First-principles data

Calculations on Zr5TiZn2In4 (I4/mmm) with r²SCAN+SOC yield an average volume per atom of 20.2 Å³ per atom.
Calculations on SnCdNa2Te4 (I-4, tetragonal) with PBEsol yield an average volume per atom of 37.3 Å³ per atom.
Calculations on Al7Ba2Ge (P-4m2, tetragonal) with OFR2 yield an average volume per atom of 23.1 Å³ per atom.
Calculations on ordered Mg0.25Hg0.75S0.75Te0.25 (Pmn2_1, orthorhombic) with HSEsol yield an average volume per atom of 26.4 Å³ per atom.
Calculations on Al6PAs5 (C222) (+1.5% biaxial strain in the (001) plane) with PBEsol yield an average volume per atom of 22.8 Å³ per atom.
Calculations on Ba2CdTe2F2 (P-4m2) with PBEsol yield an average volume per atom of 27.4 Å³ per atom.
With PBEsol, we obtain for PbNaH (P2_1/m, monoclinic) an average volume per atom of 21.9 Å³ per atom.
With r²SCAN, we obtain for Au2MgSrGe2 (P-3m1, trigonal) an average volume per atom of 21.2 Å³ per atom.
With PET-OMat-S (machine-learned potential), we obtain for Cu2Zn (Fd-3m, cubic) an average volume per atom of 13.3 Å³ per atom.
Calculations on AlGaInAs3 (P3m1, trigonal) with r²SCAN+D3(BJ) yield an average volume per atom of 24.3 Å³ per atom.
With PET-MAD-S 1.6 (machine-learned potential), we obtain for Sn2CdSe2Te (P3m1, trigonal) an average volume per atom of 27.8 Å³ per atom.
Calculations on Co2PtNiAlSi (I212121) with LDA yield an average volume per atom of 13.0 Å³ per atom.
Calculations on RbHg4P2Bi (R-3m, rhombohedral) with SOGGA yield an average volume per atom of 27.5 Å³ per atom.
With PBEsol, we obtain for 2H delafossite AlAuO2 an average volume per atom of 11.1 Å³ per atom.
With HISS, we obtain for TaTiSi (I4/mmm) an average volume per atom of 15.4 Å³ per atom.
With vdW-DF3-opt1, we obtain for ZnAg2Pt2 (I4/mmm, tetragonal) an average volume per atom of 15.4 Å³ per atom.
With PBEsol, we obtain for ZnCo3 (P-6m2, hexagonal) an average volume per atom of 10.9 Å³ per atom.
Calculations on Rb2AuCl (P4/mmm) with PBEsol yield an average volume per atom of 31.0 Å³ per atom.
Calculations on Ti3NbC2 (Pm, monoclinic) with N12 yield an average volume per atom of 12.9 Å³ per atom.
In the lab, InYO3 (P63cm) shows a volume of 13.86 Å³/atom (diffraction). With r²SCAN+D3(BJ), we obtain for orthorhombic perovskite InYO3 an average volume per atom of 12.8 Å³ per atom.
Calculations on Ag2CuSbTe4 (Cmmm, orthorhombic) with LDA yield an average volume per atom of 23.9 Å³ per atom.
With LDA, we obtain for ordered ScSe0.75S0.25 (Pm-3m, cubic) an average volume per atom of 18.5 Å³ per atom.
In the lab, unstrained VTe2 (C2/m) shows a volume of 24.47 Å³/atom (diffraction). Calculations on 1T-VTe2 (P-3m1) (-4.5% biaxial strain in the (0001) plane) with LDA yield an average volume per atom of 23.4 Å³ per atom.
With PET-OMAD-S (machine-learned potential), we obtain for CdCuCsS2 (Cmme, orthorhombic) an average volume per atom of 25.9 Å³ per atom.